DFT (PBEsol) predicts that IrCo8 (space group I4/mmm) has an electronic DOS in a window of about ±0.2 eV centered on the Fermi energy of 1.302 states/eV per atom, a spin polarization near the Fermi level of -46.05 % and a maximum spin magnetic moment on a single atom of 1.607 μB.

Measurements on HfO2 (phase not stated) find a formation enthalpy of -271.1 kcal/mol, or -3.919 eV/atom (298 K). MACE-MPA-0 (machine-learned potential) gives hafnia (space group #137) an E_form of -3.69 eV per atom.

PET-OMat-S (machine-learned potential) predicts that Co3GeSi (space group #63) ((001) plane strained biaxially by -2.4%, remaining dimensions unchanged) has an E(ε) − E(0) of 18.43 meV atom⁻¹ and a half-trace of the in-plane stress tensor (compression negative) of -10.88 GPa.

mTASK gives CsNa2TaSe3O (space group #8) a hole effective mass m_h* harmonically averaged over directions of 1.553 m0.

PBEsol+SOC predicts that CoLi7 (space group #225) (remark: not the ground state) has a calculated band gap of 0.00 eV.

DFT (PBEsol) predicts that Ca2Co2CuO5 (space group #38) (ε_biax = +2% in the (001) plane) has a maximum spin magnetic moment on a single atom of 1.613 μB, an E(ε) − E(0) of 3.477 meV atom⁻¹ and a half-trace of the in-plane stress tensor (compression negative) of 2.496 GPa.

MEAM (force field) gives Pt5Ni2 (space group #139) (under uniaxial strain of +1.5% in the [110] direction) a cell volume per atom of 13.9 Å³ per atom.

rev-vdW-DF2 predicts that TiMn2Te6 (space group #12) (under +3% shear between [010] and [001]) has a total magnetic moment per atom of 0.54 Bohr magnetons per atom.

DFT (PBEsol) gives Cd4SnO5 (space group #79) a calculated band gap of 0.85 eV.

optB88-vdW predicts that MoNi3 (space group #47) has a calculated band gap of 0.00 eV.

Measurements on unstrained Na2SeO4 (Fddd) find a volume of 13.94 Å³/atom (diffraction). r2SCAN meta-GGA predicts that sodium selenate (space group #63) (under uniaxial strain of +1.5% in the [010] direction) has a cell volume per atom of 13.8 Å³ per atom.

r2SCAN+rVV10 predicts that ZrMnTe4 (space group #164) has a total magnetic moment per atom of 0.50 Bohr magnetons per atom.

rVV10 gives C2H5Cl (space group P21/c) (at 3 GPa) a calculated minimum direct band gap of 5.275 eV.

SevenNet-l3i5 (machine-learned potential) gives TiTaO4 (space group #119) a cell volume per atom of 12.6 Å³ per atom.

SevenNet-0 (machine-learned potential) gives Zn2GePbP4 (space group #82) a cell volume per atom of 22.9 Å³ per atom.

vdW-DF2 predicts that Mg2RuPdZn (space group #44) (remark: doubtful: it includes the strain energy of another functional's geometry) has an E_form of -0.31 eV per atom.

As measured, C16H30Si2 (P-1) at ambient pressure has a volume of 9.78 Å³/atom (178 K, diffraction). r2SCAN+D3(BJ) predicts that C16H30Si2 (space group #2) (0.5 GPa) has a cell volume per atom of 8.5 Å³ per atom.

DFT-LDA gives LiP2VS6 (space group #13) (remark: not the ground state) an electronic DOS in a window of about ±0.4 eV centered on the Fermi energy of 0.288 states/eV per atom, a spin polarization near the Fermi level of 31.47 % and a maximum spin magnetic moment on a single atom of 1.545 μB.

vdW-DF-cx predicts that C10H8BrN3O2 (space group #11) ((001) plane strained biaxially by +2%, remaining dimensions unchanged) (remark: doubtful: the k-points may have missed a band edge, or a crossing of bands) has a hole effective mass m_h* harmonically averaged over directions of 6.401 m0.

DFT-LDA predicts that FePtAuCu (space group I-4m2) has a calculated band gap of 0.00 eV.

PET-OMat-S (machine-learned potential) gives Ta2OsIr2NiZn2 (space group #115) (remark: doubtful: it relaxed to a cell whose proportions differ from the given one's by over 8%) an elastic constant C44 of 115.3 GPa, a Poisson's ratio ν_H in the Hill approximation of 0.352, a polycrystalline longitudinal elastic wave velocity v_l of 4.559 km/s, a transverse elastic wave velocity in the polycrystal of 2.180 km/s and a Debye temperature from elastic constants of 297.4 K.

MACE-MPA-0 (machine-learned potential) predicts that ordered Mg0.25Cd0.5Zn0.25Te (space group #160) has an E_form of -0.58 eV per atom.

In the lab, Cd2SnO4 (phase not stated) shows an electron mass of 0.22 m_e (film, 2.8e+20 carriers per cm³, degenerate n-type, varies with carrier density). SG4 predicts that cadmium orthostannate (space group #70) has an electron effective mass of 0.13 m0.

PET-OMat-S (machine-learned potential) gives AlNbRu2Co2 (space group Imm2) an E_form of -0.12 eV per atom.